DFT results

crystal  symmetry  system  experimental value  functional  computed band gap [eV]
columbite-type SnO$_2$  -  +2.4% strain along the [001] axis, no transverse cell relaxation  SnO2 (Pbcn): band gap 3.74 eV (film, optical transmission)  HSE06  2.84
YRu2GeC  Cmcm  -  -  HSE06  0.00
Cs$_2$LiMnH$_6$  P$\bar{3}$m1  -  -  CAM-B3LYP  6.29
Ta$_4$Mn  I4/m  -  -  AM05  0.00
Ti$_3$MoC$_3$N  R3m  -  -  PBEsol  0.00
MnCo$_3$  P$\bar{6}$m2  -  -  HSE06  0.00
MgHg2S2Se  C2  -  -  r2SCAN  1.33
NbMoSe$_4$  R3m  8 GPa  -  optB86b-vdW  0.00
PbSnSe$_2$  Amm2  +2% strain along the [010] axis, no transverse cell relaxation  -  r2SCAN  0.80
CsAgBr2I  I4/mmm  -  -  TASK  0.00
Cr$_2$N  I4$_1$/amd  -  Cr2N (P-31m): band gap 0 eV (metallic, no gap)  HISS  0.00
Cd$_6$SnO$_8$  Fm$\bar{3}$m  2 GPa  -  HSE06  1.46
TaW$_3$Se$_7$Te  P3m1  -  -  rev-vdW-DF2  0.00
YCo$_2$As$_2$  I4/mmm  -  -  HSE03  0.00
CdSbTe$_2$Cl  C2/m  -  -  r2SCAN+D3(BJ)-ATM  1.05
RbCuMnTe$_2$  I$\bar{4}$m2  uniaxial [001] strain of -2.4%  -  HSE12s  2.03
Mg2Hg2BeZn3S8  Pm  -  -  HSE06  2.07
Fe$_5$Ge$_2$  Ibam  (001) biaxial strain, ε = -1%  -  HSE06  0.00
O  I4/mmm  6 GPa  -  LDA  0.00
SrIn  Cmcm  -  -  LDA  0.00
MgTiCl$_6$  R$\bar{3}$  -  -  mBEEF  2.40
Ga$_5$Al$_3$P$_8$  Amm2  -  -  HSE06  2.27
Pd$_3$Co$_4$Ru  Cm  -  -  r2SCAN  0.00
LiSr2AuO4  P4/mmm  -  -  HSEsol  2.97